Simulation summary

PET-MAD-S 1.6 (machine-learned potential) gives CaScPt2Ga2 (P-3m1) a cell volume per atom of 19.2 Å3/atom.

DFT (PBEsol) predicts that LaMnCoGe2 (I-4m2) has a cell volume per atom of 17.1 Å3/atom.

hybrid DFT (HSE06) predicts that InGa3N3As (P3m1) has a cell volume per atom of 14.9 Å3/atom.

DFT (r2SCAN) predicts that Rb2HfF4Cl2 (C2/m) has a cell volume per atom of 22.4 Å3/atom.

WC predicts that ZrVMo (P3m1) has a cell volume per atom of 16.6 Å3/atom.

DFT (PBEsol) predicts that In2PSb (C2/m) has a cell volume per atom of 23.8 Å3/atom.

DFT-LDA predicts that K3VSe4 (I-43m) has a cell volume per atom of 28.2 Å3/atom.

PET-MAD-S 1.6 (machine-learned potential) gives In3B2As4Sb (R3m) a cell volume per atom of 23.2 Å3/atom.

hybrid DFT (HSE06) predicts that LaPtNAs (P4/nmm) has a cell volume per atom of 17.9 Å3/atom.

DFT-LDA gives B3 AlSb a cell volume per atom of 28.4 Å3/atom. In the lab, it shows a volume of 28.86 Å³/atom (diffraction).

rigid-ion Morse (force field) gives MgSi2O5 (Cmcm) (remark: doubtful: it relaxed to a cell whose proportions differ from the given one's by over 8%) a cell volume per atom of 10.1 Å3/atom.

DFT (PBEsol) gives SrCa5O6 (C2/m) ((001) plane strained biaxially by -1.5%) a cell volume per atom of 13.8 Å3/atom.

MACE-MPA-0 (machine-learned potential) gives BaSrB2O5 (P1) a cell volume per atom of 15.2 Å3/atom.

MACE-MPA-0 (machine-learned potential) predicts that V6CoSe2 (P-62m) has a cell volume per atom of 13.2 Å3/atom.

DFT (PBEsol) predicts that HfTiZr2N (Pmmm) has a cell volume per atom of 16.9 Å3/atom.

DFT (r2SCAN) predicts that RbLiZrF6 (P312) has a cell volume per atom of 17.2 Å3/atom.

PET-OMat-S (machine-learned potential) predicts that MgIrSb (F-43m) has a cell volume per atom of 20.4 Å3/atom.

DFT (r2SCAN) gives BaMgAg (P4/nmm) a cell volume per atom of 31.9 Å3/atom.

DFT (r2SCAN) gives Ga2NAs (P3m1) ((0001) plane strained biaxially by -1%) a cell volume per atom of 16.4 Å3/atom.

rVV10 gives RhPt (R-3m) a cell volume per atom of 15.4 Å3/atom.

DFT (PBEsol) predicts that K2PtS2 (Immm) ((010) plane strained biaxially by +3%) has a cell volume per atom of 24.5 Å3/atom. Experiment gives unstrained K2PtS2 (Immm) a volume of 23.82 Å³/atom (diffraction).

optB88-vdW gives TiRh (Cmmm) a cell volume per atom of 14.9 Å3/atom. When TiRh (P4/mmm) is measured, the volume is 14.60 Å³/atom (diffraction).

DFT (PBEsol) gives Cd5HgSe4Te2 (P3m1) a cell volume per atom of 30.2 Å3/atom.

r2SCAN+rVV10+SOC gives Cd3ZnTe4 (Amm2) (under uniaxial strain of +1.5% in the [100] direction) a cell volume per atom of 33.1 Å3/atom.

hybrid DFT (HSE06) predicts that CuAuIn2 (P4/mmm) (pressure: 10 GPa) has a cell volume per atom of 17.4 Å3/atom.

HSEsol gives Sc4SiGeS2 (I-4m2) a cell volume per atom of 18.7 Å3/atom.

DFT-LDA predicts that Hf2CN (P4/nmm) has a cell volume per atom of 11.6 Å3/atom.

r2SCAN+rVV10 gives Cu2CdPbS2Te2 (Fmm2) (pressure: 2 GPa) a cell volume per atom of 25.1 Å3/atom.

SevenNet-0 (machine-learned potential) gives TaWRu (Amm2) a cell volume per atom of 16.1 Å3/atom.

DFT (r2SCAN) predicts that CsKAuSb (Ama2) has a cell volume per atom of 38.8 Å3/atom.

N12 predicts that In2PAs (R3m) has a cell volume per atom of 26.5 Å3/atom.

hybrid DFT (HSE06) predicts that Zn5S3SeTe (R3m) ((10-10) plane strained biaxially by +1.5%) has a cell volume per atom of 22.7 Å3/atom.